DFT results

Calculations on S8 Sn1 Ti2 W1 (space group C2/m) with TPSS yield a density of electronic states g(E) within roughly 0.4 eV on either side of the Fermi level of 0.377 states/eV per atom.
Calculations on Ge1 N4 Si2 (space group Pm) (P = 10 GPa) with PBE yield a min. optical phonon freq. at Γ (imag. as negative) of 120.8 1/cm and an average ε∞ of 4.464.
Calculations on Ni with RPBE yield a magnetic moment of 0.66 μB per atom. Measurements on it find a saturation moment per atom of 0.6 μB (bulk).
With PET-OMAD-S (machine-learned potential), we obtain for C15 MgZn2 a volume of 15.9 Å³/atom. In the lab, MgZn2 (P63/mmc) shows a volume of 16.23 Å³/atom (diffraction).
Calculations on Ag1 In2 K1 Se4 (space group I-4) (P = 8 GPa) with HSEsol (remark: doubtful: the step to a band edge, which was taken from another method's bands, may not hold here) yield a calculated E_gap of 0.00 eV.
Calculations on PbGe7 (space group Pmm2) with r2SCAN yield a density of electronic states g(E) within roughly 0.2 eV on either side of the Fermi level of 0.043 states/eV per atom.
Calculations on GaAl4P5 (space group Imm2) (+1% uniaxial strain along [010]) with LDA yield a calculated E_gap of 1.37 eV.
With PBEsol, we obtain for Bi1 O6 Sc2 Ti1 (space group R3) an arithmetic mean of the Voigt and Reuss shear moduli of 57.46 GPa, a polycrystalline Young's modulus (Hill) of 153.1 GPa, a C11 of 261.7 GPa, a C12 of 145.0 GPa, a C13 of 107.8 GPa and a C33 of 172.6 GPa.
With PBEsol+D3, we obtain for B2 Ba1 S4 (space group Cc) ((100)-plane biaxial strain: -1.2%) a volume of 19.8 Å³/atom. In the lab, unstrained B2 Ba1 S4 (Cc) shows a volume of 20.99 Å³/atom (diffraction).
With LDA, we obtain for SnSi3O8 (space group C2) (on the lattice of GeSi3O8) a calculated minimum direct band gap of 3.069 eV.
With PBEsol, we obtain for Al1 As3 In1 Tl1 (space group Cm) an E_f of -0.15 eV per atom.
With GFN1-xTB (tight binding), we obtain for Al3 As5 Ga3 P1 (space group P3m1) a volume of 22.6 Å³/atom.